In the lab, unstrained Mn5Si3 (P63/mcm) shows a volume of 12.38 Å³/atom (diffraction). Within r2SCAN meta-GGA, Mn5Si3 in P63/mcm (-0.5% biaxial strain in the (0001) plane) is found to have a volume of 10.9 Å^3/atom.